First-principles data

crystal; symmetry; system; method; remark; result; experiment
SrCaTiO4; Cmcm; on the lattice of SrCaGeO4; DFT (PBEsol); -; elastic Debye temperature 627.0 K; -
CsVCl3; P63/mmc; +1% biaxial strain in the (0001) plane; DFT (PBEsol); doubtful: the run may have ended in a false, metastable or unconverged electronic or spin state; volume 25.9 Å³ per atom; unstrained CsVCl3 (P63/mmc): volume 27.28 Å³/atom (diffraction)
TaMo3; Immm; -2% uniaxial strain along [001]; EAM (force field); -; volume 16.0 Å³ per atom; -
CsScMnI6; P312; +3% biaxial strain in the (0001) plane, other dimensions held; B1WC; -; net magnetic moment 0.56 μB per atom; -
Lu3InC; Pm-3m; +0.8% biaxial strain in the (110) plane; LAK; -; density of states within about 0.2 eV of the Fermi level 0.096 states/eV per atom; -
B1 CdS; -; +1.2% biaxial strain in the (111) plane; HSE06 hybrid DFT; -; theoretical band gap 1.19 eV; unstrained CdS (P63mc): band gap 2.4 eV (bulk)
Ti2WMoCo8; P3m1; at 3 GPa; DFT (PBEsol); -; change in volume -1.186 %; -
MnPd8; I4/mmm; -; r2SCAN meta-GGA; -; "spin polarisation near the Fermi level -30.21 %; shear modulus (Hill average) 62.73 GPa; Young's modulus (Hill average) 168.0 GPa; elastic constant C11 279.0 GPa; elastic constant C12 95.06 GPa; elastic constant C13 150.1 GPa"; -
NiAuIn; Imma; +0.8% uniaxial strain along [010]; SevenNet-0 (machine-learned potential); doubtful: it relaxed to a cell whose proportions differ from the given one's by over 8%; volume 18.5 Å³ per atom; -
Si2CN4; Aea2; -4.5% biaxial strain in the (010) plane; DFT (PBEsol); -; "energy relative to the unstrained cell 28.11 meV/atom; mean in-plane stress, positive in tension -7.611 GPa"; -
Al4N3P; Amm2; -; PET-OMat-S (machine-learned potential); -; volume 12.9 Å³ per atom; -
Cd4Se3Te; -; nanosheet; DFT (PBEsol); -; "mean distance to the nearest neighbour 2.759 Å; height between the outermost atoms 3.513 Å; lattice constant a 3.906 Å; lattice constant b 7.827 Å; mean distance from the Cd site to its first shell of neighbours 2.794 Å"; -